According to r2SCAN, Ge2Si5Sn (Pmm2, orthorhombic) (under biaxial strain of -1.2% in the (100) plane) (remark: without LO-TO splitting) has a highest Γ-point phonon frequency of 482 cm^-1.
At the r2SCAN level, InNZr2 MAX phase (under biaxial strain of +1% in the (11-20) plane) (remark: without LO-TO splitting) shows a highest Γ-point phonon frequency of 508 cm^-1.
According to PBEsol, RbLiBr2 (R-3m) (remark: without LO-TO splitting) has a highest Γ-point phonon frequency of 256 cm^-1.
At the PBEsol level, BaC2 (C2/m) (on the lattice of CaC2) (remark: doubtful: a control may not isolate what it is meant to, or may not be quite as described; without LO-TO splitting) shows a highest Γ-point phonon frequency of 1937 cm^-1. When unstrained BaC2 (I4/mmm) is measured, the highest zone-centre phonon is 1832 cm⁻¹ (powder).
At the r2SCAN level, Al4As2InN3 (R3m, rhombohedral) (using the InGa4N3As2 cell parameters) (remark: without LO-TO splitting) shows a highest Γ-point phonon frequency of 699 cm^-1.
At the SevenNet-l3i5 (machine-learned potential) level, RuY3Zn2 (P4/mmm, tetragonal) (remark: without LO-TO splitting) shows a highest Γ-point phonon frequency of 193 cm^-1.
At the HSE06 level, Ni2RhZr3 (P4/mmm, tetragonal) (remark: doubtful: this method may have relaxed the cell to another structure than the given one; without LO-TO splitting) shows a highest Γ-point phonon frequency of 200 cm^-1.
At the PBEsol level, N6Zn (C2, monoclinic) (remark: without LO-TO splitting) shows a highest Γ-point phonon frequency of 2220 cm^-1.
According to HSE06, GdZn2Al2 (I4/mmm) (remark: without LO-TO splitting) has a highest Γ-point phonon frequency of 285 cm^-1.
According to PBEsol, Cu2O3Pb (Cmmm, orthorhombic) (using the BaCu2O3 cell parameters) (remark: doubtful: a control may not isolate what it is meant to, or may not be quite as described; without LO-TO splitting) has a highest Γ-point phonon frequency of 613 cm^-1.
According to HSE12s, CdMgSe2 (Pmc2_1, orthorhombic) (remark: without LO-TO splitting) has a highest Γ-point phonon frequency of 288 cm^-1.
According to PET-MAD-S 1.6 (machine-learned potential), Hf2Al (P-62m) (remark: without LO-TO splitting) has a highest Γ-point phonon frequency of 336 cm^-1.
According to PBEsol, Ni5V (C2/m, monoclinic) (+1.5% [001] uniaxial strain) (remark: without LO-TO splitting) has a highest Γ-point phonon frequency of 283 cm^-1.
According to HSE06, fluorite-type Al2Pt (Fm-3m, cubic) (remark: without LO-TO splitting) has a highest Γ-point phonon frequency of 296 cm^-1.
At the r2SCAN+D3(BJ) level, As4OS3 (P1, triclinic) (under biaxial strain of -3% in the (001) plane) (remark: without LO-TO splitting) shows a highest Γ-point phonon frequency of 561 cm^-1.
At the LDA level, AlGaIn2Te4 (P1, triclinic) (remark: without LO-TO splitting) shows a highest Γ-point phonon frequency of 313 cm^-1.